Simulation summary

crystal	symmetry	system	theory	atomic volume [Å3/atom]	expt.
MgTe	F-43m	-	PBEsol	33.4	MgTe (P63mc): volume 33.00 Å³/atom (diffraction)
manganese iron zinc nitride MnFe2ZnN	P4/mmm, tetragonal	+1% biaxial strain in the (110) plane	r²SCAN	11.6	-